Calculated properties

compound & space group & method & result & measured \\
\hline
Nb-Co-Rh-Pt compound NbCoRhPt & Pmmm & DFT-r2SCAN & V$_{zz}$(Nb) -1.56 ×10²¹ V/m²; quadrupole asymmetry parameter for niobium 0.85; Nb quadrupolar coupling magnitude 12.1 MHz; highest Nb NQR frequency 1.89 MHz; V$_{zz}$(Co) 0.98 ×10²¹ V/m²; quadrupole asymmetry parameter for cobalt 0.47 & - \\
LaSCl & P2$_{1}$/c & r2SCAN+rVV10 & average volume per atom 28.6 Å³/atom & LaSCl (Pbcm): volume = 28.01 Å³/atom (diffraction) \\
Hf-Rh-Cu compound HfRhCu & Cmcm & DFT-r2SCAN & bare conduction-electron plasma energy E$_{p}$ 4.18 eV; smallest principal Drude plasma energy ħω_p 3.74 eV; energy of the lowest-lying plasmon 11.04 eV; plasmonic quality factor −ε$_{1}$/ε$_{2}$ at 633 nm 0.08; solar absorptance at zero transmittance 40 %; visible light transmittance of a 10 nm film 26 % & - \\
magnesium iridium tin germanide (Mg$_{4}$Ir$_{2}$SnGe) & P$\bar{6}$m2 & DFT-r2SCAN & mean Mg Bader volume 6.4 Å3; mean Ir Bader volume 37.1 Å3; mean Sn Bader volume 24.1 Å3; mean Ge Bader volume 22.2 Å3 & - \\
Ni6OF11 & P1 & r2SCAN+U & K/G 2.87; longitudinal wave velocity 6.13 km s⁻¹; transverse sound velocity 2.99 km s⁻¹; Debye velocity 3.36 km s⁻¹; Debye temperature T$_{D}$ 448 K; κ$_{ph}$,min 1.4 W/(m K) & - \\
cadmium aluminum chloride (CdAl$_{2}$Cl$_{8}$) & Pc & r2SCAN+rVV10 & stiffness coefficient c$_{44}$ 7.5 GPa; stiffness coefficient c$_{55}$ 7.6 GPa; stiffness coefficient c$_{66}$ 6.3 GPa; stiffness coefficient c$_{15}$ 1.2 GPa; stiffness coefficient c$_{25}$ -1.1 GPa; stiffness coefficient c$_{35}$ -0.3 GPa & - \\
lithium tantalum oxide (Li$_{4}$TaO$_{5}$) & I4/m & DFT-r2SCAN & number of 5d electrons per tantalum atom in filled states 2.4; occupied Ta 5d band centre relative to E$_{F}$ -3.61 eV; number of 2p electrons per oxygen atom in filled states 5.0; occupied O 2p band centre relative to E$_{F}$ -2.04 eV & - \\
LaNiSn & Pnma & DFT-r2SCAN & number of 5d electrons per lanthanum atom in filled states 2.3; occupied La 5d band centre relative to E$_{F}$ -2.22 eV; number of 4f electrons per lanthanum atom in filled states 0.2; occupied La 4f band centre relative to E$_{F}$ -1.46 eV; number of 3d electrons per nickel atom in filled states 8.9; occupied Ni 3d band centre relative to E$_{F}$ -1.60 eV & - \\